DFT results

| Crystal | Symmetry | System | Functional | Remark | Result | experiment |
|---|---|---|---|---|---|---|
| tin molybdenum sulfide (SnMoS4) | P-6m2, #187 | Sn_i^{×} center, 24-atom host supercell, chemical potentials taken from the elemental phases | GGA-PBE | doubtful: it includes the strain energy of another functional's geometry | defect formation enthalpy ΔH_f 0.96 eV | - |
| Li3Cl2I | I4/mmm, #139 | (110) slab, film 13.7 angstroms in thickness | GGA-PBEsol | - | CBM depth below vacuum 1.51 eV | - |
| rutile-type zirconium dioxide | - | (001) slab, film 6.5 angstroms in thickness | GGA-PBEsol | - | E_surf 1.52 J/m2 | ZrO2 (monoclinic, P21/c): mean surface energy = 3.4 J/m² (surface enthalpy, anhydrous surface, averaged over facets, calorimetry on nanoparticles) |
| RbNaF2 | P4/mmm | (110) surface, 13.2 Å film | LDA | - | ionisation energy 5.87 eV | - |
| vanadium tantalum carbide (VTaC2) | R-3m, #166 | (11-20) slab, film 4.6 angstroms in thickness | r²SCAN | doubtful: it includes the strain energy of another functional's geometry | E_surf 3.51 J/m2 | - |
| ordered Ga0.375Al0.625N | P3m1, #156 | - | GGA-PBEsol | - | calculated largest gap near E_F 2.861 eV; calculated HOMO-LUMO energy gap ΔE_HL 2.861 eV | - |
| beta-SbO2 | C2/c | (001) surface, 6.5 Å film | r²SCAN | - | workfunction 5.06 eV | - |
| MoAg | P21/m | Nb substituting for Mo, 1 in 16 | GGA-PBEsol | - | a-axis length 2.695 Å; b 4.104 Å; lattice parameter c 5.821 Å; average distance from the dopant site to its 12 nearest neighbors 2.855 Å; lattice volume change on a per-atom basis 0.317 % | - |
| silver(I) carbonate (Ag2CO3) | P21/m, #11 | (001) slab, film 14.8 angstroms in thickness | GGA-PBEsol | - | CBM depth below vacuum 5.38 eV | - |
| scandium gallium oxide (ScGaO3) | R32, #155 | - | GGA-PBE | - | electron band mass 0.43 mₑ | - |
| MgGeO3 | C2/m | - | rigid-ion Morse (force field) | without LO-TO splitting | top zone-centre optical mode 871 1/cm | MgGeO3 (R-3): highest zone-centre phonon = 719 cm⁻¹ (powder, 293 K, Raman spectroscopy) |
| strontium disilicide (SrSi2) | Pnma, #62 | V_Sr^{×} center (9-fold site), simulation box of 24 atoms | GGA-PBEsol | doubtful: the moment doesn't fit the electron count, so bands are partly filled on this k-mesh | net spin magnetic moment per cell 0.697 μ_B; max. atomic spin moment m_s 0.047 μ_B | - |
| R8 Si | R-3 | (10-11) surface, 19.8 Å film, hydrogen-capped | GGA-PBEsol | - | CBM depth below vacuum 4.10 eV | - |
| GaAl2P3 | Imm2 | (010) surface, 5.8 Å film | HSE06@PBE | - | calculated band-gap energy 1.19 eV | - |
| Rh-Ru compound RhRu3 | P-6m2, #187 | - | LAK | - | electronic density of states near the Fermi level (within about 0.4 eV) 0.858 states/eV per atom | - |
| cobalt nickel silicide (Co2NiSi6) | Immm, #71 | (100) slab, film 5.7 angstroms in thickness | GGA-PBE | - | workfunction 4.88 eV | - |
| ordered In0.25Ga0.75Te0.25Se0.75 | P3m1, #156 | Ga_In^{×} center, -0.75% biaxial strain in the (0001) plane of the ordered structure, 32-atom supercell, referenced to the pure elements | PET-OMat-S+D3(BJ) (machine-learned potential) | - | defect formation enthalpy ΔH_f -0.21 eV | - |
| gallium(II) selenide (GaSe) | - | nanosheet | LDA | - | ionisation energy 5.90 eV | - |
| Cd2HgSeTe2 | P3m1, #156 | (11-20) slab, film 6.8 angstroms in thickness | GGA-PBEsol | - | CBM depth below vacuum 4.06 eV | - |
| Cs-Rb compound Cs2Rb | Fmmm, #69 | (010) slab, film 15.1 angstroms in thickness | GGA-PBEsol | - | E_surf 0.08 J/m2 | - |
| hafnium mononitride (HfN) | P63/mmc, #194 | S_N center, -3% biaxial strain in the (0001) plane, 1/18 doping | GGA-PBE | - | electronic density of states near the Fermi level (within about 0.4 eV) 0.297 states/eV per atom | - |
| L12 MnNi3 | Pm-3m | (111) surface, 8.1 Å film | LDA | - | electronic density of states near the Fermi level (within about 0.2 eV) 1.531 states/eV per atom; spin polarisation of the electronic states near the Fermi level 0.03 %; max. atomic spin moment m_s 3.247 μ_B | - |
| indium(III) antimonide (InSb) | - | (110) thin film, thickness ≈ 11 Å, P substituted for the outermost Sb | PBE0@PBE | - | ionisation energy 5.38 eV | - |
| titanium platinum silicide (TiPtSi2) | Pmn21, #31 | (100) slab, film 8.1 angstroms in thickness | PET-OMat-S (machine-learned potential) | - | E_surf 1.13 J/m2 | - |
| Hf2ZrSi3O12 | P1 | - | revPBE | doubtful: it includes the strain energy of another functional's geometry | energy relative to the composition-weighted average of HfSiO4 and ZrSiO4 in their P2 forms -0.672 meV/atom | - |
| InGaAl2N4 | Pm | Mg substituting for Ga, 1 in 4 | GGA-PBEsol | doubtful | net spin magnetic moment per cell 0.309 μ_B; max. atomic spin moment m_s 0.044 μ_B | - |
| titanium monosilicide (TiSi) | Cmmm, #65 | - | MACE-MPA-0 (machine-learned potential) | - | mean atomic volume 14.4 Å3/atom | - |
| Hf3GeSe6S2 | - | sheet | LDA | doubtful: it includes the strain energy of another functional's geometry | mixing enthalpy ΔH_mix with respect to Ge2Se3S and Hf2Se3S in the same 2D structure 40.13 meV/atom | - |
| ordered AgIn0.5Ga0.5Se2 | I-4, #82 | - | GGA-PBEsol | - | a-axis length 5.984 Å; lattice parameter c 11.51 Å | - |
| Li8SO3 | Pm-3m | - | GGA-PBE | - | average high-frequency dielectric constant 3.306 | - |
| Ge2BiSbTe5 | Cm, #8 | (010) slab, film 9.1 angstroms in thickness | GGA-PBEsol | - | E_surf 0.27 J/m2 | - |
| boron nitride (BN) | P-6m2, #187 | V_N^{×} center (site 2 of 2), 36-atom supercell, N-rich conditions | rev-vdW-DF2 | - | defect formation enthalpy ΔH_f 8.05 eV | - |